Compound; Space group; Case; Functional; Remark; Result; expt.
ZnMn₂CrO₆; R3; +1.5% biaxial strain in the (0001) plane; r2SCAN; doubtful: the cell's symmetry or starting geometry may have kept it from a lower structure; "density of states within about 0.2 eV of the Fermi level 0.207 states/eV per atom; spin polarisation near the Fermi level 100 %"; -
Pd₄NiAgIn₆; I4/mmm; -; PBEsol; -; "elastic constant C33 143.8 GPa; elastic constant C44 47.43 GPa; Poisson's ratio (Hill average) 0.391; longitudinal speed of sound in a polycrystal 3.961 km/s; transverse speed of sound in a polycrystal 1.675 km/s; elastic Debye temperature 218.7 K"; -
GaB₂As₂Sb; Imm2; -0.5% biaxial strain in the (100) plane; r2SCAN; -; "density of states within about 0.2 eV of the Fermi level 0.059 states/eV per atom; energy relative to the unstrained cell 0.604 meV/atom; mean in-plane stress, positive in tension -1.164 GPa"; -
VWGe4; C2/m; -1.6% biaxial strain in the (100) plane; PET-MAD-S 1.6 (machine-learned potential); -; volume 14.3 Å³/atom; -
V2Sn2S7Se; P3m1; -; LDA; -; "density of states within about 0.4 eV of the Fermi level 0.426 states/eV per atom; spin polarisation near the Fermi level 69.56 %; largest spin moment on one atom 1.070 μB"; -
ordered GaSb₀.₂₅As₀.₇₅; Cm; +1.5% uniaxial strain along [001]; MACE-MPA-0 (machine-learned potential); -; "energy relative to the unstrained cell 1.369 meV/atom; uniaxial stress, positive in tension 1.159 GPa"; -
Ag; Im-3m; at 5 GPa; LDA; -; volume 15.6 Å³/atom; Ag (Fm-3m) at ambient pressure: volume 16.87 Å³/atom (diffraction)
ordered MgTiIrIn₀.₅Al₀.₅; P4̄m2; +1% biaxial strain in the (001) plane; GW (G0W0 from PBEsol); -; calculated band gap 1.08 eV; -